DFT results

1. Mg₂Sb (Fm3̄m): DFT-PBEsol density 3.525 g/cm³, mean distance to the nearest neighbour 2.965 Å, lattice constant a 6.848 Å, mean distance from the Sb site to its 8 nearest neighbours 2.965 Å
2. vacancy-ordered double perovskite Rb₂SnCl₆ (Fm3̄m): DFT-r2SCAN density 3.186 g/cm³, mean distance to the nearest neighbour 2.702 Å, lattice constant a 10.15 Å, mean distance from the Sn site to its 6 nearest neighbours 2.447 Å [measured: a = 10.12 Å (K2PtCl6 type (J11))]
3. Hf₂MoC₂N (I4mm): DFT-PBEsol density 12.10 g/cm³, mean distance to the nearest neighbour 2.215 Å, lattice constant a 3.151 Å, lattice constant c 13.58 Å, mean distance from the Mo site to its 6 nearest neighbours 2.242 Å
4. ordered Ga₀.₅Sc₀.₅N (R3m): DFT-PBEsol density 4.628 g/cm³, mean distance to the nearest neighbour 1.988 Å, lattice constant a 3.303 Å, lattice constant c 16.26 Å, mean distance from the Sc site to its 4 nearest neighbours 2.059 Å
5. NbWC₂ (P6̄m2): DFT-PBEsol density 11.59 g/cm³, mean distance to the nearest neighbour 2.199 Å, lattice constant a 2.954 Å, lattice constant c 11.40 Å, mean distance from the Nb site to its 6 nearest neighbours 2.254 Å
6. NbMoSiC (P-6m2): DFT-PBEsol density 7.260 g/cm³, mean distance to the nearest neighbour 2.267 Å, lattice constant a 3.155 Å, lattice constant c 12.15 Å, mean distance from the Si site to its 12 nearest neighbours 2.887 Å
7. half-Heusler TiCoSb, -1.2% biaxial strain in the (001) plane: DFT-PBEsol density 7.837 g/cm³, mean distance to the nearest neighbour 2.506 Å, shortest distance from Sb to its first shell of neighbours 2.506 Å, longest distance from Sb to its first shell of neighbours 2.506 Å, strain normal to the (001) plane 0.804 %
8. α-CuInSe₂: DFT-PBEsol density 5.784 g/cm³, mean distance to the nearest neighbour 2.452 Å, lattice constant a 5.768 Å, lattice constant c 11.61 Å, mean distance from the Se site to its 4 nearest neighbours 2.508 Å [measured: density = 5.77 g/cm³ (chalcopyrite), a = 5.784, c = 11.621 Å (293 K, diffraction)]
9. B1 NaCl: DFT-PBEsol density 2.200 g/cm³, mean distance to the nearest neighbour 2.804 Å, lattice constant a 5.609 Å, mean distance from the Na site to its 6 nearest neighbours 2.804 Å [measured: density = 2.163 g/cm³ (cubic, single crystal, 298 K), a = 5.631 Å (powder X-ray diffraction)]
10. TiWAlC (P-6m2): DFT-PBEsol density 8.518 g/cm³, mean distance to the nearest neighbour 2.267 Å, lattice constant a 3.000 Å, lattice constant c 13.55 Å, mean distance from the Ti site to its 3 nearest neighbours 2.072 Å
11. Sc3GaN4 (Cm): DFT-PBEsol density 4.250 g/cm³, mean distance to the nearest neighbour 2.041 Å, lattice constant a 11.07 Å, lattice constant b 3.546 Å, lattice constant c 6.315 Å, β of the conventional cell 124.7 °
12. CaZnSbF (P4/nmm): DFT-PBEsol density 5.287 g/cm³, mean distance to the nearest neighbour 2.535 Å, lattice constant a 4.124 Å, lattice constant c 9.093 Å, mean distance from the Ca site to its 4 nearest neighbours 2.375 Å
13. YGaN₂ (P3m1): DFT-PBEsol density 5.302 g/cm³, mean distance to the nearest neighbour 2.020 Å, lattice constant a 3.519 Å, lattice constant c 5.450 Å, mean distance from the Ga site to its 4 nearest neighbours 2.049 Å
14. SrCa3S4 (Pm-3m): DFT-PBEsol density 2.958 g/cm³, mean distance to the nearest neighbour 2.868 Å, lattice constant a 5.735 Å, mean distance from Ca to its 6 nearest neighbours 2.868 Å, mean distance from Sr to its 6 nearest neighbours 2.868 Å
15. RuTi₂C₂N (P3̄m1): DFT-PBEsol density 6.749 g/cm³, mean distance to the nearest neighbour 2.120 Å, lattice constant a 3.079 Å, lattice constant c 7.038 Å, mean distance from the Ru site to its 6 nearest neighbours 2.110 Å
16. Heusler MgNi₂In: DFT-PBEsol density 7.512 g/cm³, mean distance to the nearest neighbour 2.641 Å, lattice constant a 6.098 Å, mean distance from the Mg site to its 8 nearest neighbours 2.641 Å [measured: a = 6.167 Å (Cu2MnAl type)]
17. CsN₂ (I4/mmm): DFT-r2SCAN density 3.447 g/cm³, mean distance to the nearest neighbour 1.794 Å, lattice constant a 4.609 Å, lattice constant c 7.297 Å, mean distance from the N site to its first shell of neighbours 1.155 Å
18. K2MgF4 (I4/mmm): DFT-r2SCAN density 2.898 g/cm³, mean distance to the nearest neighbour 2.166 Å, lattice constant a 3.949 Å, lattice constant c 13.12 Å, mean distance from the F site to its first shell of neighbours 1.981 Å [measured: density = 2.88 g/cm³ (pycnometry), a = 3.973, c = 13.172 Å (298 K, powder X-ray diffraction)]
19. carobbiite (KF): DFT-PBEsol density 2.604 g/cm³, mean distance to the nearest neighbour 2.646 Å, lattice constant a 5.292 Å, mean distance from the K site to its 6 nearest neighbours 2.646 Å [measured: density = 2.52 g/cm³ (carobbiite, halite group), a = 5.35 Å (single crystal)]
20. ordered Ti₀.₅Hf₀.₅C (P4/mmm): DFT-PBEsol density 9.325 g/cm³, mean distance to the nearest neighbour 2.228 Å, lattice constant a 3.163 Å, lattice constant c 4.457 Å, mean distance from the Hf site to its 6 nearest neighbours 2.234 Å
21. Rb (I4/mmm): DFT-PBEsol density 1.639 g/cm³, mean distance to the nearest neighbour 4.831 Å, lattice constant a 5.690 Å, lattice constant c 5.349 Å, shortest distance from Rb to another atom 4.831 Å [measured: Rb (cubic, Im-3m): density = 1.53 g/cm³]
22. Ru₃Al (Fm3̄m): DFT-PBEsol density 10.08 g/cm³, mean distance to the nearest neighbour 2.604 Å, lattice constant a 6.014 Å, mean distance from the Ru site to its 8 nearest neighbours 2.604 Å
23. NaPF₆ (Fm3̄m): DFT-r2SCAN density 2.432 g/cm³, mean distance to the nearest neighbour 1.694 Å, shortest distance from F to its first shell of neighbours 1.615 Å, longest distance from F to its first shell of neighbours 1.615 Å [measured: density = 2.505 g/cm³ (cubic)]
24. TaZn₂ (Fd3̄m): DFT-PBEsol density 12.05 g/cm³, mean distance to the nearest neighbour 2.619 Å, lattice constant a 7.005 Å, mean distance from the Ta site to its 16 nearest neighbours 2.936 Å
25. NaSnN (P6₃mc): DFT-PBEsol density 4.975 g/cm³, mean distance to the nearest neighbour 2.295 Å, lattice constant a 3.321 Å, lattice constant c 10.88 Å, mean distance from the N site to its 3 nearest neighbours 2.199 Å [measured: a = 3.331, c = 10.892 Å (220 K, diffraction)]
26. GaAlSb2 (I-42d): DFT-PBEsol density 4.875 g/cm³, mean distance to the nearest neighbour 2.655 Å, lattice constant a 6.143 Å, lattice constant c 12.28 Å, mean distance from the Sb site to its 4 nearest neighbours 2.660 Å
27. Ca₂Pb (Fm3̄m): DFT-PBEsol density 4.471 g/cm³, mean distance to the nearest neighbour 3.260 Å, lattice constant a 7.530 Å, mean distance from the Ca site to its 4 nearest neighbours 3.260 Å
28. CsAu (Pm-3m), -0.5% biaxial strain in the (001) plane: DFT-PBEsol density 7.712 g/cm³, mean distance to the nearest neighbour 3.587 Å, shortest distance from Cs to its first shell of neighbours 3.587 Å, longest distance from Cs to its first shell of neighbours 3.587 Å, strain normal to the (001) plane 0.539 % [measured: unstrained CsAu (CsCl type, Pm-3m): density = 7.065 g/cm³]
29. ordered Mg₀.₇₅Zn₀.₂₅O (Pm3̄m), -1% biaxial strain in the (001) plane: DFT-PBEsol density 4.495 g/cm³, mean distance to the nearest neighbour 2.094 Å, shortest distance from O to its first shell of neighbours 2.094 Å, longest distance from O to its first shell of neighbours 2.131 Å, strain normal to the (001) plane 0.772 %
30. CsO (P6₃/mmc): DFT-PBEsol density 5.101 g/cm³, mean distance to the nearest neighbour 2.276 Å, lattice constant a 4.765 Å, lattice constant c 9.859 Å, mean distance from the Cs site to its 6 nearest neighbours 3.047 Å [measured: CsO (Immm): density = 4.74 g/cm³ (powder, X-ray density)]
31. face-centered cubic Zr: DFT-PBEsol density 6.816 g/cm³, mean distance to the nearest neighbour 3.156 Å, lattice constant a 4.463 Å, mean distance from the Zr site to its 12 nearest neighbours 3.156 Å [measured: Zr (α, hcp, P63/mmc): density = 6.52 g/cm³ (293 K)]
32. zinc-blende GaP (F4̄3m), -2.4% biaxial strain in the (001) plane: DFT-PBEsol density 4.277 g/cm³, mean distance to the nearest neighbour 2.334 Å, shortest distance from Ga to its first shell of neighbours 2.334 Å, longest distance from Ga to its first shell of neighbours 2.334 Å, strain normal to the (001) plane 2.068 % [measured: unstrained GaP (zincblende, F-43m): density = 4.14 g/cm³ (300 K)]